When Pd3S4Cl2 (space group P-1) is calculated with rev-vdW-DF2, the volume is 20.4 Å³ per atom. When CsLuSiS4 (space group P212121) is calculated with HSEsol, the volume is 25.8 Å³ per atom. We ran r2SCAN on the tantalum molybdenum carbide TaMoC2 (space group R-3m) and found that its centre of the filled Ta d states is -5.58 eV. Experimentally, CuFeO2 (delafossite, rhombohedral, R-3m) has a saturation moment per atom of 1.25 μB (powder, in a saturating field, 8 K, pulsed-field magnetization). We ran r2SCANh on cuprous ferrite (space group Cc) and found that its magnetic moment is 0.00 μB per atom. When the manganese vanadium oxide MnV3O6 (space group R3) is calculated with r2SCAN+rVV10, the computed band gap is 0.00 eV. We ran HSE06 on the barium magnesium telluride BaMgTe2 (space group Pnma) and found that its computed least direct gap is 2.34 eV. When CsCrIBr2 (space group P4/mmm) is calculated with r2SCAN+U+rVV10, the formation energy is -1.29 eV per atom. We ran r2SCAN on the lithium protactinium nitride LiPaN2 (space group Fm-3m) and found that its computed band gap is 1.82 eV. We ran HSE06 on the rubidium lutetium fluoride RbLu2F7 (space group Cmmm) and found that its computed least direct gap is 8.75 eV. When beta-NaFeO2-type cadmium germanium nitride is calculated with r2SCANh, the computed band gap is 2.18 eV. We ran r2SCAN+rVV10 on HfNbSe4 (space group R3m) and found that its density is 6.84 g/cm³, its energy above competing phases is 39 meV/atom, its cohesive energy is 5.28 eV/atom and its states at Fermi level is 0.27 per eV per atom. We ran r2SCAN+U on the actinium iron oxide AcFeO3 (space group Pm-3m) and found that its magnetic moment is 0.00 μB per atom.